First-principles data

crystal	space group	system	method	remark	result	lab value
Al4Te2SeS	R3m	-	vdW-DF-C09	-	formation energy -0.6 eV/atom	-
RhPdZnAl intermetallic	P4mm	uniaxial strain ∥ [110]: +1.5%	DFT-HSE06	-	lowest optical phonon at the zone centre (negative if imaginary) 116.4 cm⁻¹	-
In2Ga2S3Te	Cm	-	rVV10	-	electron effective mass 0.11 m_e	-
GaBN2	P-4m2	-	DFT-HSE06	-	volume 8 Å³/atom	-
Ba2SiSe5	Cm	-	DFT-PBEsol	-	hole mass (harmonic mean over directions) 0.716 m_e; shear modulus (Hill average) 9.85 GPa; Young's modulus (Hill average) 26.70 GPa; Poisson's ratio (Hill average) 0.354; longitudinal speed of sound in a polycrystal 2.988 km/s	-
Cu2CdSnSe3Te	Cm	-1.5% biaxial strain in the (010) plane, other dimensions held	DFT-r2SCAN	-	energy relative to the unstrained cell 4.848 meV/atom; mean in-plane stress, positive in tension -2.070 GPa	-
1T-SiTe2	-	-	HSE06+D3(BJ)	-	calculated band gap 0.0 eV	-
Ti3WN2 (titanium tungsten nitride)	Imm2	-	mBEEF	doubtful: the average over energy may be far from the value at the Fermi level itself, and can even change the other way	density of states within about 0.2 eV of the Fermi level 0.652 states/eV per atom	-
Ruddlesden–Popper K2SrTa2O7	-	under 12 GPa	DFT-PBEsol	-	lowest optical phonon at the zone centre (negative if imaginary) 69.70 cm⁻¹; mean electronic relative permittivity 4.277; long-wavelength refractive index (mean over directions) 2.068; birefringence (extraordinary less ordinary index) -0.106	-
TiAl intermetallic	Fd-3m	-	DFT-PBEsol	-	volume 16 Å³/atom	-
CaMnBr5Cl	P1	-	evGW0@r2SCAN	-	calculated band gap 2.6 eV	-
GeS2	I-42d	biaxially strained by +1.2% in the (110) plane	HISS	-	calculated band gap 4.4 eV	unstrained GeS2 (amorphous, glass): optical gap 3.2 eV (approximate)
Zr3Au2In	P4/mmm	-	OFR2	-	density of states within about 0.2 eV of the Fermi level 0.871 states/eV per atom	-
ScTiSnN (scandium titanium tin nitride)	P-6m2	-	DFT-PBEsol	without LO-TO splitting	highest zone-center phonon 535 cm-1	-
TiTaNbIr intermetallic	F-43m	biaxially strained by -1.5% in the (001) plane	DFT-PBEsol	-	lowest optical phonon at the zone centre (negative if imaginary) 159.7 cm⁻¹	-
TlHGeF6	P1	on the lattice of TlHSnF6	DFT-PBEsol	-	mean distance to the nearest neighbour 1.667 Å; mean distance from the Ge site to its 6 nearest neighbours 1.844 Å	-
W2Cu	Fmmm	-	SCAN	-	density of states within about 0.2 eV of the Fermi level 0.585 states/eV per atom; mean Fermi velocity 5.733 10⁵ m/s	-
CoGe2 (cobalt germanide)	Cmce	-	DFT-r2SCAN	-	density of states within about 0.4 eV of the Fermi level 0.390 states/eV per atom	-
Ba2CaTe3 (barium calcium telluride)	P-3m1	-	DFT (LDA)	-	lowest optical phonon at the zone centre (negative if imaginary) 61.21 cm⁻¹	-
Sn3SbO4F3	R3	-	EV93	-	calculated band gap 2.6 eV	-
GaNbO4 (gallium niobium oxide)	C2/m	-	PET-MAD-S 1.6 (machine-learned potential)	-	mean lattice thermal conductivity at 300 K 7.781 W/(m K); mean lattice thermal conductivity at 300 K with a single isotope of each element 7.793 W/(m K)	-
TiS2	P42/mnm	-	DFT (LDA)	-	volume 18 Å³/atom	TiS2 (C2/m): volume 39.12 Å³/atom (diffraction)
Ba4Hf3O10 (barium hafnium oxide)	I4/mmm	under 8 GPa	MACE-MPA-0+D3(BJ) (machine-learned potential)	-	volume 15 Å³/atom	-
Pb2ZnSn3Se6 (lead zinc tin selenide)	C2/m	using the Pb2CdSn3Se6 cell parameters	MACE-MPA-0 (machine-learned potential)	-	lowest optical phonon at the zone centre (negative if imaginary) -85.93 cm⁻¹	-
In2GaNSb2	P3m1	-	DFT-PBEsol	-	formation energy 0.2 eV/atom	-
IrC (iridium carbide)	P6_3/mmc	-	MACE-MPA-0 (machine-learned potential)	-	volume 10 Å³/atom	-
NaFeO6Cl	P312	-	AM05	-	magnetic moment 0.2 μB/atom	-
CoAuAg2 intermetallic	R3m	using the PtAuAg2 cell parameters	HSEsol	-	density of states within about 0.2 eV of the Fermi level 0.275 states/eV per atom; spin polarisation near the Fermi level -16.38 %; largest spin moment on one atom 1.988 μB	-
Pb2C (lead carbide)	I-4m2	-	OFR2	-	volume 25 Å³/atom	-
wurtzite GaAs	P63mc	-	PET-OMAD-S+D3(BJ) (machine-learned potential)	-	volume 22 Å³/atom	GaAs (F-43m): volume 22.59 Å³/atom (diffraction)
LiLaPtSn intermetallic	F-43m	using the LiScPtSn cell parameters	DFT-HSE06	-	calculated smallest direct gap 1.782 eV	-
BaSrAuAs (barium strontium gold arsenide)	F-43m	using the BaSrAuSb cell parameters	DFT-r2SCAN	-	mean distance to the nearest neighbour 3.502 Å; mean distance from the As site to its 8 nearest neighbours 3.502 Å	-